formula  symmetry  experimental value  functional  formation energy [eV/atom]
NaGe3P3  Pmc21  -  BEEF-vdW  -0.20
ferroelectric LiTaO3  R3c  formation enthalpy -2.935 eV/atom (rhombohedral, powder, 298 K, oxide melt solution calorimetry with thermochemical cycle)  r2SCANh  -2.96
P2Se5  P2_1/c  -  vdW-DF2  0.01
tetragonal KHF2  -  formation enthalpy -221.72 kcal/mol, or -2.4037 eV/atom (α, 298 K)  MACE-MPA-0 (a learned potential that was trained on PBE), at its own relaxed structure and not DFT's  -2.28
Cs5P5Se12  P-4  -  BLYP  -0.62
CsSc(SeO3)2  Pnma  -  DFT-LDA  -2.02
Heusler Ni2NbAl  -  -  revPBE  -0.44
MnP-type PdGe  Pnma  -  vdW-DF2  -0.28